Q: What does AM05 give for tetragonal FePt3 [P4/mmm]?
A: The volume is 14 Å³ per atom.
As measured, FePt3 (Pm-3m) has a volume of 14.42 Å³/atom (diffraction).